1. VRh (P2/m): HSE06 volume per atom 13.2 Å³/atom [lab value: VRh (P4/mmm): volume = 13.58 Å³/atom (diffraction)]